Lattice constant a: calculated and measured

### RbLuSe2 (R-3m)
| source | value | notes |
|---|---|---|
| PBEsol | 4.097 Å | calculated |
| PBE | 4.164 Å | calculated |
| expt. | 4.129 Å | 153 K, diffraction |

### LaPt2Si2 (P4/nmm)
| source | value | notes |
|---|---|---|
| PBE | 4.323 Å | calculated |
| PBEsol | 4.266 Å | calculated |
| r2SCAN | 4.299 Å | calculated |
| expt. | 4.282 Å | CaBe2Ge2-type tetragonal, powder X-ray diffraction |
| expt. | 4.291 Å | polycrystal, 295 K, powder X-ray diffraction |

### HfCuSiAs (P4/nmm)
| source | value | notes |
|---|---|---|
| PBEsol | 3.622 Å | calculated |
| r2SCAN | 3.619 Å | calculated |
| expt. | 3.634 Å | - |

### trigonal BaSi2
| source | value | notes |
|---|---|---|
| PBE | 4.071 Å | calculated |
| PBEsol | 4.047 Å | calculated |
| r2SCAN | 4.057 Å | calculated |
| expt. | 4.047 Å | experimental value quoted from Evers |

### NpRu2Si2 (I4/mmm)
| source | value | notes |
|---|---|---|
| PBEsol | 4.108 Å | calculated |
| expt. | 4.136 Å | diffraction |

### C15 SmRh2
| source | value | notes |
|---|---|---|
| BEEF-vdW | 7.651 Å | calculated |
| PBEsol | 7.497 Å | calculated |
| HSE06 | 7.528 Å | calculated |
| PBE | 7.611 Å | calculated |
| PBE0 | 7.531 Å | calculated |
| expt. | 7.492 Å | MgCu2 type, Rh-rich |
| expt. | 7.54 Å | MgCu2 type, Sm-rich |
| expt. | 7.505 Å | diffraction |

### ThIr5 (P6/mmm)
| source | value | notes |
|---|---|---|
| r2SCAN | 5.297 Å | calculated |
| PBEsol | 5.272 Å | calculated |
| expt. | 5.332 Å | diffraction |
| expt. | 5.315 Å | diffraction |
| expt. | 5.335 Å | diffraction |

### EuCu4P3 (P4/mmm)
| source | value | notes |
|---|---|---|
| PBEsol | 3.956 Å | calculated |
| expt. | 4.058 Å | 293 K, diffraction |